Simulation summary

compound	space group	system	theory	volume [Å³/atom]	measured
Ga₂AlN₃	No. 156	-	MACE-MPA-0+D3(BJ) (machine-learned potential)	11.1	-
tetragonal thallium monoselenide	-	-	PBE	30.2	volume 28.02 Å³/atom (diffraction)
HfPtS2Se2	C2/m	-	vdW-DF-C09	21.1	-
Mo3Si	Fm-3m	-	r2SCAN	14.7	Mo3Si (Pm-3n): volume 14.64 Å³/atom (diffraction)
rock-salt vanadium(IV) carbide	-	+0.8% isotropic strain within the (001) plane	PET-MAD-S 1.6 (machine-learned potential)	9.0	unstrained VC (Fm-3m): volume 9.14 Å³/atom (diffraction)
Na₄Au₃	No. 65	-0.5% isotropic strain within the (001) plane	MACE-MPA-0 (machine-learned potential)	22.1	-
Fe₃Cu₃Sb₂	No. 115	-	PBEsol	13.6	-
Al₂O₂Se	No. 139	-	LDA	12.0	-
ordered Sn₀.₁Si₀.₄Ge₀.₅	No. 8	uniaxially strained by -1.5% along [010]	GFN1-xTB (tight binding)	23.7	-
NaSnP	No. 186	-	r2SCAN	25.5	-
zirconium(IV) silicate (ZrSiO₄)	No. 13	-	PET-MAD-S 1.6 (machine-learned potential)	11.2	ZrSiO4 (I41/amd): volume 10.94 Å³/atom (diffraction)
Ge3Si2C	P3m1	-0.5% biaxial strain in the (0001) plane	PBE	18.7	-